Calculated properties

[HSE03] Al2InGa3Sb6 (Cm): calculated Eg^dir = 0.577 eV
[PBEsol+D3] PbCaF4(010) slab (P21/m), 5.6 Å film: calculated Eg^dir = 4.731 eV
[HSE06@PBE] AlGaO3(0001) slab (R-3), 17.9 Å film: calculated Eg^dir = 5.298 eV [expt.: AlGaO3 (alloy, R-3c): band gap = 6.45 eV (film, XPS energy-loss onset)]
[HSE06@PBE] Sn3ZrS8 (P2/m), two-dimensional structure, 1 layer: calculated Eg^dir = 2.257 eV